Computed values

HSE03 gives BaSnZnSb2 (space group Cmc2_1) a cell volume per atom of 32 Å3/atom. AM05 predicts that W2NiAl3 (space group R-3m) has a cell volume per atom of 14 Å3/atom. MACE-MPA-0 (machine-learned potential) gives BaCu2O3 (space group Cmmm) a cell volume per atom of 16 Å3/atom. hybrid DFT (HSE06) predicts that RbMgAsBrCl5 (space group P1) has a cell volume per atom of 31 Å3/atom. r2SCAN+rVV10 gives Pb3S2Se (space group C2/c) (-1.6% biaxial strain in the (001) plane) a cell volume per atom of 27 Å3/atom. MS-PBEl gives Nb2VMo (space group F-43m) a cell volume per atom of 16 Å3/atom. HISS gives ordered Ba0.5Sr0.5ZrO3 (space group Imm2) a cell volume per atom of 14 Å3/atom. r2SCAN+D3(BJ)-ATM predicts that zinc-blende BP (space group F-43m) (-2% uniaxial strain along [110]) has a cell volume per atom of 11 Å3/atom. Experiment gives unstrained BP (F-43m) a volume of 11.68 Å³/atom (diffraction).